Task: estimate the DFT (PBEsol) result for ZnTe (space group F4̄3m) (+0.8% biaxial strain in the (001) plane).
Answer: polycrystalline shear wave velocity 2.053 km/s and elastic-constant Debye temperature TD 224.4 K
Experimentally, unstrained ZnTe (zincblende, F-43m) has a Debye temperature of 223 K (from elastic constants, low-temperature limit).

Task: estimate the DFT-LDA result for α-MoB2 (space group P6/mmm).
Answer: near-Fermi-level density of states (DOS, window half-width ≈ 0.2 eV) 0.485 states/eV per atom and mean carrier speed at the Fermi energy 6.509 10⁵ m/s

Q: What does LAK give for PdLi₂O₂ (space group Immm) (-2.25% uniaxial strain along [010], other dimensions held)?
A: The electron effective mass is 0.95 m₀.

Task: estimate the HSE06@PBE result for Ruddlesden-Popper ZrBa₂O₄ (space group I4/mmm).
Answer: calculated VBM–CBM gap 4.9 eV

Q: What does DFT (PBEsol) give for RhRu₂ (space group P3̄m1)?
A: The mean ρ0 × λ over crystal directions is 4.301 10⁻¹⁶ Ω m², the in-plane ρλ product is 3.618 10⁻¹⁶ Ω m², the out-of-plane (c-axis) ρλ product is 6.912 10⁻¹⁶ Ω m², the Poisson's ratio (Voigt–Reuss–Hill average) is 0.240, the longitudinal sound speed in the polycrystalline material is 6.881 km/s and the polycrystalline shear wave velocity is 4.025 km/s.

Task: estimate the DFT (PBEsol) result for hexagonal TiB₂ (+1.2% uniaxial strain along [1-100]).
Answer: mean atomic volume 8 Å3/atom
When unstrained TiB2 (P6/mmm) is measured, the volume is 8.55 Å³/atom (diffraction).

Q: What does B3LYP give for rutile-type SiO₂ (+2% uniaxial strain along [100])?
A: The calculated VBM–CBM gap is 7.9 eV.
As measured, unstrained SiO2 (P42/mnm) has an optical gap of 8.75 eV (single crystal, 290 K, optical absorption threshold).

Task: estimate the BLYP result for cubic BAs (space group F4̄3m) (+1.6% biaxial strain in the (111) plane, other dimensions held).
Answer: mh* (harmonic average over directions) 0.233 m₀, elastic strain energy 7.029 meV atom⁻¹ and ⟨σ∥⟩ (tension positive) 4.736 GPa

Q: What does DFT (PBEsol) give for damiaoite (In₂Pt)?
A: The stiffness matrix element C44 is 32.68 GPa, the Poisson's ratio (Voigt–Reuss–Hill average) is 0.370, the longitudinal sound speed in the polycrystalline material is 3.703 km/s, the polycrystalline shear wave velocity is 1.681 km/s and the elastic-constant Debye temperature TD is 202.8 K.

Q: What does DFT (PBEsol) give for AlCaSiH (space group P3m1) (-2% biaxial strain in the (0001) plane)?
A: The a-axis lattice constant is 4.039 Å, the lattice parameter c is 4.637 Å, the theoretical density is 2.438 g/cm^3, the ⟨dNN⟩ is 2.065 Å, the min. Al–1NN distance is 1.756 Å and the distance from Al to its farthest first-shell neighbor is 1.756 Å.
In experiments on unstrained AlCaSiH (P3m1), a = 4.133, c = 4.761 Å (powder).

Task: estimate the DFT (PBEsol) result for Ru2Al3 (space group I4/mmm).
Answer: a-axis lattice constant 3.074 Å, lattice parameter c 14.25 Å, theoretical density 6.983 g/cm^3 and ⟨dNN⟩ 2.537 Å

Q: What does AM05 give for LaAl2Ge2 (space group P-3m1) (+2% uniaxial strain along [0001])?
A: The near-Fermi-level density of states (DOS, window half-width ≈ 0.2 eV) is 0.369 states/eV per atom, the elastic strain energy is 2.430 meV atom⁻¹ and the uniaxial tensile stress (negative in compression) is 1.590 GPa.